DFT results

Calculations on InAl₃O₆ (R3, rhombohedral) (-1% biaxial strain in the (0001) plane) with HSE06@PBE yield a computed band-gap energy of 5.6 eV.
Calculations on ScSe (P6₃mc, hexagonal) with PBE+D3(BJ) yield an electronic DOS in a window of about ±0.2 eV centered on the Fermi energy of 1.726 states/eV per atom, a mean magnitude of the group velocity on the Fermi surface of 1.400 10⁵ m/s and a total energy with respect to the P3̄m1 structure of 357.7 meV atom⁻¹.
With DFT (PBEsol), we obtain for EuZnSi (Immm) a magnetic moment of 2.3 μ_B/atom.
Calculations on La₂SSe₂ (P6̄m2, hexagonal) with GW (G0W0 from PBE) yield a computed band-gap energy of 2.0 eV.
With DFT (PBE), we obtain for ScYO3 (P63/mmc) a V/N of 14 Å3/atom.
With DFT (PBEsol), we obtain for CuAl2Se4 (Fd-3m) an aggregate compressional wave velocity VP of 4.694 km/s, a transverse sound velocity vt of the polycrystalline aggregate of 2.233 km/s and a θD from elastic constants of 274.6 K.
Calculations on an atomically thin sheet of Sc₂Ge₂Se₅ (+2% biaxial strain in its plane) with HSE06 hybrid DFT yield a VBM depth below vacuum of 6.0 eV.
Calculations on WO₃ (P4/nmm, tetragonal) (-1.6% biaxial strain in the (001) plane) with DFT-LDA yield a V/N of 13 Å3/atom. Measurements on unstrained WO3 (P4/nmm) find a volume of 13.83 Å³/atom (diffraction).
Calculations on MgZn₃O₄ (P3m1, trigonal) (+2.4% biaxial strain in the (0001) plane, other dimensions held) with DFT (PBE) yield an energy difference ΔE with respect to the unstrained lattice of 11.90 meV atom⁻¹ and a mean in-plane stress (negative in compression) of 6.331 GPa.
With DFT (PBEsol), we obtain for an atomically thin sheet of GaSbSe₂Te (remark: without LO-TO splitting) a highest-frequency Γ mode without LO–TO splitting of 221 1/cm.
Calculations on AlB₃N₄ (P6̄m2, hexagonal) with rev-vdW-DF2 yield a V/N of 11 Å3/atom.
Calculations on thortveitite-type Mn₂P₂O₇ (-1% biaxial strain in the (100) plane) with AM05 yield a V/N of 11 Å3/atom. In experiments on unstrained Mn2P2O7 (C2/m), the volume is 11.45 Å³/atom (diffraction).